Simulation summary

## Ge₂SiC (P-4m2, no. 115), +2% biaxial strain parallel to (100)
optB86b-vdW results
mean atomic volume: 17.1 Å³/atom

## elpasolite Cs2KInF6 (Fm-3m)
PBEsol results
effective mass of electrons: 0.53 m_e

## Ti₂CuLaO₆ (P4/mmm, no. 123)
revPBE results
remark: doubtful
effective mass of electrons: 0.64 m_e

## SnSi₄Ge₅ (Cm, no. 8), under uniaxial strain of +3% in the [001] direction
PBE results
energy difference ΔE with respect to the unstrained lattice: 8.748 meV/atom
uniaxial tensile stress (negative in compression): 4.025 GPa

## SnHfS₂Se₂, freestanding sheet, +0.5% uniaxial strain along the shortest lattice vector
r2SCAN results
remark: doubtful
VBM depth below vacuum: 6.28 eV

## NaMnAs (P4/nmm), +2.4% biaxial strain in the (110) plane, other dimensions held
PBE results
net magnetization: 0.00 Bohr magnetons per atom

## Sn₇Si₅ (C2, no. 5)
PBEsol results
calculated band gap: 0.15 eV

## Al₃Ga₂YN₆ (P3m1, no. 156)
PBE+SOC results
effective mass of electrons: 0.25 m_e

## TiZrCa₂O₆ (P4/mmm, no. 123)
rigid-ion Morse (force field) results
remark: without LO-TO splitting
highest optical phonon frequency at Γ: 1026 cm^-1

## Al₂AsSb (R3m, no. 160)
r2SCAN results
remark: doubtful: it includes the strain energy of another functional's geometry
formation energy from the elements: -0.40 eV atom⁻¹

## Li8VO6 (R-3), +2% biaxial strain in the (0001) plane
PBEsol results
remark: doubtful
density of states N(E) averaged over approximately E_F ± 0.4 eV: 0.243 states/eV per atom
spin polarisation near the Fermi level: 99.93 %

## BaHgAsF (P4/nmm)
PBEsol results
bulk elastic modulus: 50 GPa

## Cd₂SSe (P-4m2, no. 115), -1.5% biaxial strain parallel to (110)
HSE06@PBE results
calculated band gap: 1.50 eV

## ScBiO2S (I4mm), on the lattice of ScBiO2Se
PBEsol results
average nearest-neighbor distance: 2.355 Å
mean distance between the sulfur site and the 12 closest atoms: 3.223 Å

## theta-CuGa2 (P4/mmm)
r2SCAN results
calculated band gap: 0.00 eV

## K2SeBr6 (Fm-3m)
PBE results
mean atomic volume: 33.9 Å³/atom
experiment: volume = 30.91 Å³/atom (diffraction)